DFT results

When Ca2Mn6P5 (space group #139) is calculated with PBE, the E_f is -0.7 eV atom⁻¹.

When ordered MgBr0.5Cl1.5 (space group #12) is calculated with PBE+D3(BJ), the E_f is -1.9 eV atom⁻¹.

We ran WC on Ba3Zn2As4 (space group #12) (remark: doubtful: it includes the strain energy of another functional's geometry) and found that its E_f is -0.9 eV atom⁻¹.

We ran PBE+D3 on InB3N4 (space group Pmm2) (remark: doubtful: it includes the strain energy of another functional's geometry) and found that its E_f is -0.1 eV atom⁻¹.

When Sr2TiRuO6 (space group I4/m) is calculated with optB86b-vdW (remark: doubtful: it includes the strain energy of another functional's geometry), the E_f is -2.8 eV atom⁻¹.

We ran PET-OMat-S (machine-learned potential) on a nanosheet of TaMoSeTe3 and found that its E_f is -0.4 eV atom⁻¹.

We ran PBE on ordered In0.4Al0.6P (space group #160) and found that its E_f is -0.5 eV atom⁻¹.

We ran PBE on spinel CdAl2O4 and found that its E_f is -2.4 eV atom⁻¹. Experiment gives it a formation enthalpy of -1917 kJ/mol (298 K, Kubaschewski's thermochemical tables).

When In2TeSe (space group P63mc) is calculated with r²SCAN+D4, the E_f is -0.5 eV atom⁻¹.

When NbWTi2O8 (space group Imm2) is calculated with r²SCAN (remark: doubtful: it includes the strain energy of another functional's geometry), the E_f is -2.8 eV atom⁻¹.

When InGaSSe (space group #160) is calculated with r²SCAN+D3(BJ), the E_f is -0.7 eV atom⁻¹.

When Cu2AuCl3 (space group P-3m1) is calculated with r²SCAN (remark: doubtful: it includes the strain energy of another functional's geometry), the E_f is -0.3 eV atom⁻¹.

When Hf3V2 (space group P3m1) is calculated with PBEsol, the E_f is 0.3 eV atom⁻¹.

When Sr2MnO3Cl (space group P4/nmm) (spins ferromagnetic) is calculated with LDA (remark: doubtful: it includes the strain energy of another functional's geometry), the E_f is -2.7 eV atom⁻¹.

When α-GaN is calculated with PBE+D3, the E_f is -0.7 eV atom⁻¹. Experimentally, it has a formation enthalpy of -160 kJ/mol.

When ordered Hf0.25Zr0.75O2 (space group #25) is calculated with SCAN (remark: doubtful: it includes the strain energy of another functional's geometry), the E_f is -3.8 eV atom⁻¹.

We ran PBE+D3(BJ) on Pt2Mo2Se5Te3 (space group #156) and found that its E_f is -0.2 eV atom⁻¹.

When MnFeSb (space group #129) is calculated with r²SCAN (remark: doubtful: it includes the strain energy of another functional's geometry), the E_f is 0.1 eV atom⁻¹.

We ran PET-OMAD-S (machine-learned potential) on CaPtZnGa (space group R3m) and found that its E_f is -0.6 eV atom⁻¹.

When Na2Ag2SeTe (space group #99) is calculated with PET-OMat-S (machine-learned potential), the E_f is -0.6 eV atom⁻¹.

When CuAu-ordered In0.5Ga0.5P is calculated with PBE, the E_f is -0.3 eV atom⁻¹.

We ran LAK on ordered Hf0.125Ti0.875N (space group #10) (remark: doubtful: it includes the strain energy of another functional's geometry) and found that its E_f is -1.8 eV atom⁻¹.

We ran PBE on PbCd2S2Se (space group #156) and found that its E_f is -0.5 eV atom⁻¹.

When TlGeBrI2 (space group #8) is calculated with r²SCAN (remark: doubtful: it includes the strain energy of another functional's geometry), the E_f is -0.7 eV atom⁻¹.